formula & space group & theory & remark & volume per atom [Å³/atom] & experiment \\
\hline
triclinic Ag2Si4Bi5As & P1, No. 1 & PET-OMAD-S (machine-learned potential) & - & 28.2 & - \\
VAlO3 & P21/m & DFT (r2SCAN) & not the ground state & 10.8 & - \\
LuScMn4C4 & F222 & DFT (r2SCAN) & - & 10.8 & - \\
monoclinic InPd2SnBi & C2/m, No. 12 & hybrid DFT (HSE06) & - & 22.5 & - \\
LaAu3Al3 & Pmmn & DFT (r2SCAN) & - & 19.5 & - \\
CrB-type zirconium monosilicide & - & r2SCAN+D3(BJ)-ATM & - & 17.4 & volume = 17.49 Å³/atom (diffraction) \\
cubic K4Ba4Hg4BiSb3 & P-43m, No. 215 & DFT-PBEsol & - & 34.4 & - \\
monoclinic WMoSe2Te2 & C2/m, No. 12 & rev-vdW-DF2 & - & 22.9 & - \\
monoclinic MgIn2 & C2/c, No. 15 & DFT-PBEsol & - & 23.5 & - \\
orthorhombic Au5Ag2Al & Pbam, No. 55 & PET-OMAD-S (machine-learned potential) & - & 16.6 & - \\
monoclinic RhPt8Al2 & C2/m, No. 12 & PET-OMAD-S (machine-learned potential) & - & 14.6 & - \\
orthorhombic ditantalum silicide (Ta2Si) & Pnma, No. 62 & r2SCAN+SOC & - & 16.2 & - \\
tetragonal FeRh2Pt & I-4m2, No. 119 & DFT-PBEsol & - & 13.6 & - \\
wurtzite-derived orthorhombic zinc tin nitride & Pna21, No. 33 & DFT (r2SCAN) & - & 13.5 & - \\
tetragonal MoRh4 & I4/mmm, No. 139 & DFT (r2SCAN) & - & 14.1 & - \\
Pd7Sn4Pb4 & Pm & DFT (r2SCAN) & - & 21.3 & - \\
tetragonal Sc5Bi4Se & I4/mmm, No. 139 & MACE-MPA-0 (machine-learned potential) & - & 26.0 & - \\
Cd3SSeTe & P63mc & Stillinger-Weber (force field) & - & 28.6 & - \\
Fe5Sn & P2/m & DFT-PBEsol & - & 12.3 & - \\
monoclinic Li2B2SeS3 & C2, No. 5 & DFT (r2SCAN) & - & 15.5 & - \\
trigonal Sr5Ta4O15 & P-3m1, No. 164 & SevenNet-l3i5 (machine-learned potential) & - & 13.8 & - \\
tetragonal Y5GaAl4 & P4/mmm, No. 123 & DFT (r2SCAN) & - & 23.2 & - \\
tetragonal FeRhAl2 & P4/mmm, No. 123 & MACE-MPA-0 (machine-learned potential) & - & 12.6 & - \\
orthorhombic Sc8P4SeS3 & Fmm2, No. 42 & PET-OMAD-S (machine-learned potential) & - & 17.9 & - \\
tetragonal W2IrRh & I4/mmm, No. 139 & PET-OMat-S (machine-learned potential) & - & 15.1 & - \\
In3GaTe3S & P1 & DFT-PBEsol & - & 26.1 & - \\
rhombohedral K2MnReF12 & R-3m, No. 166 & SevenNet-0 (machine-learned potential) & - & 15.6 & - \\
Ba5SrSO5 & Cm & DFT (r2SCAN) & - & 22.5 & - \\
hexagonal La2CuZnSi2 & P-6m2, No. 187 & SevenNet-l3i5 (machine-learned potential) & - & 22.2 & - \\
orthorhombic perovskite calcium zirconium trioxide & - & r2SCAN+rVV10 & - & 12.8 & volume = 12.87 Å³/atom (diffraction) \\
Ba4Si2Te5S3 & P1 & DFT-PBEsol & - & 34.0 & - \\
weberite-type Ag2Te2O7 & - & SevenNet-0 (machine-learned potential) & - & 13.4 & - \\